First-principles data

Formula & Symmetry & Case & Method & Remark & Volume [Å³/atom] & observed \\
\hline
HfGeSi2O8 & #3 & - & r2SCAN & - & 10.2 & - \\
KRhIn & #216 & - & SevenNet-0 (machine-learned potential) & - & 26.5 & - \\
ordered Zr0.25Hf0.75Si & #6 & - & r2SCAN & - & 17.1 & - \\
ordered SnS0.5Se0.5 & #166 & - & PBEsol & - & 25.0 & - \\
zinc-blende FeN & F-43m & +0.5% biaxial strain in the (001) plane & r2SCAN & - & 9.3 & unstrained FeN (F-43m): volume = 9.99 Å³/atom (diffraction) \\
ordered InSb0.25As0.75 & #215 & - & PBEsol & - & 29.6 & - \\
La2ScAlO6 & R-3 & - & SevenNet-0+D3(BJ) (machine-learned potential) & - & 12.0 & - \\
ordered Si0.5Ge0.5 & #6 & - & GFN1-xTB (tight binding) & - & 23.1 & - \\
HfWNb2Si4 & #6 & - & PBE & - & 15.7 & - \\
cubic BaSnO3 & #221 & - & SCAN & - & 14.1 & volume = 13.87 Å³/atom (diffraction) \\
purple plague (AuAl2) & Fm-3m & - & EAM (force field) & - & 19.9 & volume = 18.00 Å³/atom (diffraction) \\
Mg2ScGa3O8 & #166 & - & PBEsol & - & 10.8 & - \\
Zr3Mg & #223 & - & SevenNet-0 (machine-learned potential) & - & 22.7 & - \\
stishovite (SiO2) & P42/mnm & - & PET-MAD-S 1.6 (machine-learned potential) & - & 7.8 & volume = 7.76 Å³/atom (diffraction) \\
InGaAlN3 & Cm & -0.5% biaxial strain in the (001) plane & PET-OMat-S (machine-learned potential) & - & 12.6 & - \\
SnGeSi2S8 & #44 & - & PBEsol & - & 19.4 & - \\
ZrMoSi2 & Pmmm & - & PET-OMAD-S (machine-learned potential) & - & 15.7 & - \\
BaCaPt3O8 & #160 & - & LDA & - & 13.9 & - \\
delta-TaN & Fm-3m & - & LAK & - & 10.9 & TaN (P6/mmm): volume = 11.31 Å³/atom (diffraction) \\
In2NP & #187 & - & rev-vdW-DF2 & - & 24.8 & - \\
Nb3Cr2N5 & C2/m & +1.2% biaxial strain in the (100) plane & MACE-MPA-0 (machine-learned potential) & - & 10.4 & - \\
KCdSb & #129 & - & PET-MAD-S 1.6 (machine-learned potential) & - & 32.0 & - \\
Li4BaEu2Pb8 & #12 & - & PBE+U & - & 29.6 & - \\
Ba2LaCr3O9 & #5 & - & PBE+U & - & 12.4 & - \\
In5PNSb3 & #160 & - & PBEsol & - & 28.6 & - \\
HgV2P4O14 & #2 & -1% biaxial strain in the (010) plane & PBE & doubtful & 12.8 & unstrained HgV2P4O14 (P-1): volume = 12.29 Å³/atom (diffraction) \\
YCu6Al6 & #71 & - & PBE & - & 14.7 & - \\
GeSi7 & R3 & -4.5% biaxial strain in the (0001) plane & GFN1-xTB (tight binding) & - & 19.3 & - \\
Zr2HfTiO8 & P1 & -0.5% biaxial strain in the (100) plane & LDA & - & 10.8 & - \\
PdPtNi6 & #123 & - & PET-OMat-S (machine-learned potential) & - & 12.1 & - \\
RbNaPb2Cl6 & #123 & - & LDA & - & 33.2 & - \\
LaYAl2O6 & #123 & -1.5% biaxial strain in the (001) plane & PW91 & - & 10.4 & - \\